Simulation summary

DFT-r2SCAN run on triclinic Rh15Ir2Pt19 (P-1), two solute atoms far from each other finished: shortest Ir···Ir pair distance d_min = 4.707 angstrom
PET-OMat-S+D3(BJ) (machine-learned potential) run on monoclinic PtIBrCl (C2) finished: K0 = 19 GPa
DFT-r2SCAN run on triclinic V4O2HF7 (P1) (remark: doubtful: two programs disagree under PBEsol) finished: harmonic average of the effective mass of holes over crystal directions = 7.316 m₀
GW (G0W0 from r²SCAN) run on KAgCdSe2 (P-1) finished: calculated largest energy gap near the Fermi level = 2.817 eV, calculated occupied-unoccupied gap = 2.817 eV
DFT-HSE06 run on β-gallium(III) selenide finished: a-axis lattice constant = 6.745 angstrom, lattice constant b = 11.87 angstrom, c-axis length = 6.706 angstrom; vs experimental value: a = 6.66 Å (diffraction structure determination, on the paper's own axes)
OFR2 run on monoclinic IrGeSe (P21) (remark: doubtful) finished: harmonic average of the effective mass of holes over crystal directions = 0.683 m₀
OFR2 run on rhombohedral CaIn2TiO6 (R3), neutral Ti-on-In antisite (site 1 of 2), 40-atom supercell, referenced to the pure elements (remark: doubtful: it includes the strain energy of another functional's geometry) finished: formation energy = -3.38 eV
DFT-PBEsol run on rhombohedral LaIr2PdAl4 (R-3m), Cd atom occupying an Al lattice site (13-fold site), substituted fraction x = 1/16 finished: DOS within ~0.4 eV of EF = 0.410 states/eV per atom
MACE-MPA-0+D3(BJ) (machine-learned potential) run on trigonal RbCdInI6 (P312) (remark: doubtful: it relaxed to a cell whose proportions differ from the given one's by over 8%) finished: elastic modulus C44 = 5.25 GPa, maximum phonon frequency at Γ (simulation cell) = 136.3 cm-1, Voigt-Reuss-Hill Poisson ratio ν_VRH = 0.381, longitudinal wave velocity of the polycrystalline aggregate = 2.006 km/s, transverse sound velocity vt of the polycrystalline aggregate = 0.879 km/s, Debye temperature (elastic) = 84.49 K
DFT-HSE06 run on orthorhombic ScAuO3 (Cmmm), Co atom occupying an Au lattice site (site 2 of 2), substituted fraction x = 1/6 finished: calculated largest energy gap near the Fermi level = 2.342 eV, calculated occupied-unoccupied gap = 2.342 eV, M_tot per cell = 2 μB, maximum local spin moment = 1.840 μB
DFT-PBEsol run on chalcopyrite AgAlSe2 (I-42d), Na substituting for Al, 25% Na (remark: doubtful) finished: M_tot per cell = 0.467 μB, maximum local spin moment = 0.063 μB
PBE0 run on monoclinic barium carbonate finished: calculated largest energy gap near the Fermi level = 7.034 eV, calculated occupied-unoccupied gap = 7.034 eV
DFT-r2SCAN run on tetragonal ScCu4P2 (P42/mnm), neutral P-on-Cu antisite, supercell size: 28 atoms finished: mean outward NN displacement Δr around the defect = 0.041 angstrom, largest host-atom relaxation distance = 0.445 angstrom
DFT-PBEsol run on orthorhombic W2NiCuAl4 (Pmmm) finished: volume per atom = 13.7 Å³/atom
OFR2 run on monoclinic In3Te4 (C2/m) finished: DOS within ~0.4 eV of EF = 0.214 states/eV per atom
DFT (LDA) run on trigonal ordered Sc0.5Al0.5N (P3m1), (11-20) surface, 8.3 Å slab finished: VBM depth below vacuum = 4.76 eV